Mg$_{3}$V$_{2}$O$_{8}$ in Cmce, +2.4% [001] uniaxial strain
functional: r²SCAN
V/N: 11.1 A^3/atom

MgSnZn$_{2}$O$_{4}$ in Pmm2
functional: r2SCAN+rVV10
V/N: 13.6 A^3/atom

CaZnO$_{2}$ in R$\bar{3}$m
functional: HSE
V/N: 16.3 A^3/atom

A15 Cr$_{3}$Pt, at 6 GPa
functional: r²SCAN
V/N: 12.2 A^3/atom
measured: Cr3Pt (Pm-3n) at ambient pressure: volume 13.03 Å³/atom (diffraction)

NaSbTe2 in C2/m
functional: GGA-PBEsol
remark: doubtful: it relaxed to a cell whose proportions differ from the given one's by over 8%
V/N: 30.9 A^3/atom

Na$_{3}$PO$_{4}$ in I$\bar{4}$2m
functional: GGA-PBEsol
V/N: 13.6 A^3/atom

Fr$_{2}$K$_{4}$I$_{4}$BrCl in Cm
functional: PET-MAD-S 1.6 (machine-learned potential)
V/N: 45.9 A^3/atom

Sr$_{2}$Si$_{2}$As$_{3}$P in C2
functional: r²SCAN
V/N: 24.9 A^3/atom

scheelite-type LuVO4 in I41/a, at 10 GPa
functional: DFT-LDA
V/N: 10.3 A^3/atom
measured: LuVO4 (I41/amd) at ambient pressure: volume 12.80 Å³/atom (298 K, diffraction)

BaAl$_{2}$PbO$_{6}$ in R$\bar{3}$
functional: HSE
V/N: 14.7 A^3/atom

YAgSeS in P3m1, +0.5% (0001) biaxial strain
functional: r²SCAN
V/N: 24.9 A^3/atom

ReMn2Ga in Fm-3m
functional: HSE
remark: doubtful: the cells may be in different spin or electronic states, so their differences needn't come from the stated change
V/N: 12.1 A^3/atom

In$_{2}$Ga$_{3}$NAs$_{4}$ in R3m
functional: r2SCAN+rVV10
V/N: 22.0 A^3/atom

K2Li2SSe in P4mm
functional: r²SCAN
V/N: 22.9 A^3/atom

CdHgZn2Se4 in I-4
functional: r²SCAN
V/N: 25.7 A^3/atom

LiCaZrAu in F-43m
functional: PET-MAD-S 1.6 (machine-learned potential)
V/N: 20.9 A^3/atom